DFT results

ε-cobalt metal (space group P4132), dilute Zr solute
functional: r2SCAN meta-GGA
Co-site substitutional solution enthalpy of Zr: -0.29 eV
ΔH_sol(Zr on Co site) at saturation: 0.66 eV
misfit volume of substitutional zirconium on the cobalt sublattice: 11.5 Å³

chalcopyrite cadmium silicon diarsenide
functional: an optimally tuned hybrid (PBE-based)
tuned short-range exact-exchange mixing parameter: 25.2 %
mean-square spread of the Wannier orbital chosen for optimal tuning: 3.61 Å²

Bi2CuFeO6 (space group R3)
functional: HSE06 hybrid DFT
max. atomic moment: 3.86 μ_B
μ_0M_s: 0.29 T
energy gain of the FM state over the most stable alternative spin configuration: 107 meV per magnetic atom

LiCd2GaS4 (space group I-42m)
functional: r²SCAN+U, scaled to measurement
Mn²⁺ luminescence energy from r2SCAN+U: 2.23 eV

MgFeGaO4 (space group Imma)
functional: r2SCAN meta-GGA
ΔHf: -2.18 eV atom⁻¹

Sr6CaZr(BO3)6 (space group R-3)
functional: derived from HSE06, and from the study of self-trapping (r²SCAN, with the carrier's self-interaction removed), with any spin-orbit correction
calculated band gap (including any spin-orbit correction) minus the self-trapped hole level depth: 3.55 eV

Ag2HgSnTe4 (101) surface (space group I-42m)
functional: r²SCAN+rVV10
remark: perhaps lowered by a distortion
surface energy per unit area: 0.36 J/m^2

CdZnGe2P4 (space group I-4)
functional: r²SCAN+rVV10
magnetic moment: 0.00 μB/atom

Mg2PbSnP4 (space group I-4)
functional: r2SCAN meta-GGA
calculated bandgap energy: 1.12 eV

Ba2ScRuO6 (space group Fm-3m)
functional: r²SCAN+rVV10
energy separation between the CBM and the opposite-spin conduction band edge: 0.00 eV
magnitude of the exchange splitting of the valence band edge: 0.00 eV

Ba3CaNb2O9 (space group P-3m1)
functional: r2SCAN meta-GGA
shear modulus of elasticity: 78 GPa
E-modulus: 196 GPa

Cu8Ga7SbO16 (space group C2/m), (120) surface
functional: r2SCAN meta-GGA
surface energy per unit area: 0.47 J/m^2

GaAl3As4 (space group P-43m)
functional: r2SCAN meta-GGA
shear modulus of elasticity: 45 GPa
E-modulus: 113 GPa

Ba2HfO4 (space group I4/mmm)
functional: a fit to the RPA's screening (on r²SCAN's bands)
reciprocal screening length: 1.40 Å⁻¹

Cu2ZnSnTe2Se2 (space group P1)
functional: HSE06 hybrid DFT
calculated minimum direct band gap: 0.76 eV
calculated electronic band gap Eg with SOC included: 0.62 eV

KBaVS4 (space group Pnma)
functional: r²SCAN+rVV10
calculated minimum direct band gap: 1.50 eV

melilite-type Ba2CoGe2O7 (110) surface
functional: r2SCAN meta-GGA
surface energy per unit area: 0.96 J/m^2

AgHg2BSe4 (space group Pmn21)
functional: r²SCAN+rVV10
shear modulus of elasticity: 17 GPa
E-modulus: 47 GPa

Y2ZnS4 (space group Pnma)
functional: an estimate of Ce³⁺'s light (PBEsol ΔSCF and a learned potential's force constants, scaled to measurement)
estimated photon energy of 5d → 4f emission from trivalent cerium: 2.44 eV

CrIr5 (space group Cmmm)
functional: r2SCAN meta-GGA
max. atomic moment: 2.27 μ_B
μ_0M_s: 0.15 T
abs((N_↑ − N_↓)/(N_↑ + N_↓)) at EF: 28 %
energy gain of the FM state over the most stable alternative spin configuration: 38 meV per magnetic atom

Sm8RhPd7Sb16 (space group I-4m2)
functional: r2SCAN meta-GGA
bulk modulus B: 74 GPa

Ti4ZnAl11 (112) surface (space group P4/mmm)
functional: r2SCAN meta-GGA
surface energy per unit area: 1.49 J/m^2

Hf2Si (dihafnium silicide) (space group I4/mcm), (312) surface plane
functional: r2SCAN meta-GGA
work function φ: 3.81 eV

Sc2Zr8O19 (space group P-4m2)
functional: DD-r²SCANH with spin-orbit coupling
calculated bandgap energy: 4.74 eV